Computed values

compound  symmetry  system  method  remark  result  measured
Sc2GeTe  P63/mmc  +1.2% axial strain in the [11-20] direction  LDA  -  density of states within about 0.2 eV of the Fermi energy 0.218 states/eV per atom  -
Pt3Au2Cu  P-3m1  -  PBEsol  -  C33 304.6 GPa; C44 33.43 GPa; Poisson's ratio νH in the Hill approximation 0.383; vL (polycrystal) 4.004 km s⁻¹; aggregate shear-wave velocity VS 1.744 km s⁻¹; ΘD (elastic) 237.2 K  -
LiBaOH  P4/nmm  -  PBEsol  -  C13 20.97 GPa; C33 117.8 GPa; C44 28.79 GPa; Poisson's ratio νH in the Hill approximation 0.241; vL (polycrystal) 4.711 km s⁻¹; aggregate shear-wave velocity VS 2.751 km s⁻¹  -
ZrInSe  P4/nmm  -  LDA  -  average volume per atom 20.4 Å³/atom  -
NaKInGaF6  F-43m  -  PBEsol  -  formation enthalpy -2.56 eV/atom  -
Mg2Cd3S3Se2  R3m  +3% biaxial strain in the (0001) plane  HSE06  -  a-axis length 4.296 Å; length of lattice vector c 50.06 Å; density ρ 3.985 g/cc; average nearest-neighbor distance 2.557 Å; minimum distance from Se to its nearest neighbors 2.581 Å; d_max from Se to its first coordination shell 2.663 Å  -
Cu3AsTe4  I-42m  +2% axial strain in the [100] direction  r²SCAN  metallic, and in good metals electrons carry most of the heat; the lattice part leaves out scattering by electrons, so may be too high  min. optical phonon freq. at Γ (imag. as negative) 56.55 cm⁻¹; κl,avg (300 K) 5.823 W/(m·K); lattice thermal conductivity κ⊥ (normal to c) at 300 K 6.193 W/(m·K); c-axis component of the lattice thermal conductivity tensor at 300 K 5.083 W/(m·K); average lattice thermal conductivity of the isotopically pure crystal at 300 K 5.913 W/(m·K)  unstrained Cu3AsTe4 (phase not stated): thermal conductivity 5.9 W/(m K) (300 K)
Pb3SnSTe3  R3m  -  optB86b-vdW  doubtful: it includes the strain energy of another functional's geometry  formation enthalpy -0.44 eV/atom  -
TiMoPt6  P4/mmm  -  PBEsol  without LO-TO splitting  top zone-centre optical mode 241 cm⁻¹  -
Ge  P43212  +1.5% equibiaxial strain in (001)  GFN1-xTB (tight binding)  -  average volume per atom 22.8 Å³/atom  unstrained Ge (P43212): volume 20.45 Å³/atom (diffraction)
Mg2HfTiO6  R3  -  rSCAN  -  energy of mixing ΔE_mix (reference states: MgTiO3 and MgHfO3, both in space group R3c) 12.82 meV atom⁻¹  -
CsK2Tl2H5  C2/m  -  mTASK  -  calculated min. direct gap 2.662 eV  -
MgZr2O5  Cmcm  -  r2SCAN+D3(BJ)-ATM  -  average volume per atom 13.4 Å³/atom  -
MgGaAl  Imma  -  PBEsol  -  bulk elastic modulus 60 GPa  -
Ag2In  C2/c  -  HISS  -  average volume per atom 19.1 Å³/atom  -
Ba2MgCu  R3m  -  PBEsol  -  ΘD (elastic) 100.2 K  -
HfAlC2  P4/mmm  -1.2% axial strain in the [001] direction  SCAN  -  density of states within about 0.2 eV of the Fermi energy 0.571 states/eV per atom; ⟨vF⟩ 4.690 10⁵ m/s; E_strained − E_unstrained 1.539 meV atom⁻¹; uniaxial tensile stress (negative in compression) -3.761 GPa  -
Au2CdPbS2Se2  Fmm2  -  r2SCAN+D3(BJ)  -  density of states within about 0.2 eV of the Fermi energy 0.356 states/eV per atom  -
Si2GeSn  R-3m  -  r2SCAN+SOC  -  average volume per atom 24.3 Å³/atom  -
MgAg2SnS4  P-42m  -1% equibiaxial strain in (001)  PET-OMat-S (machine-learned potential)  -  E_strained − E_unstrained 0.770 meV atom⁻¹; half-trace of the in-plane stress tensor (compression negative) -0.507 GPa  -
CaLaZn  Cm  -  r2SCAN+SOC  -  average volume per atom 30.6 Å³/atom  -
LiBeP  F-43m  -  TASK  -  electron band mass 0.29 m0  -
ordered HgS0.25Se0.75  Pmmm  -  PBEsol  without LO-TO splitting  top zone-centre optical mode 181 cm⁻¹  -
Po3Se2S4  P1  -  LDA  doubtful: it relaxed to a cell whose proportions differ from the given one's by over 8%  average volume per atom 25.2 Å³/atom  -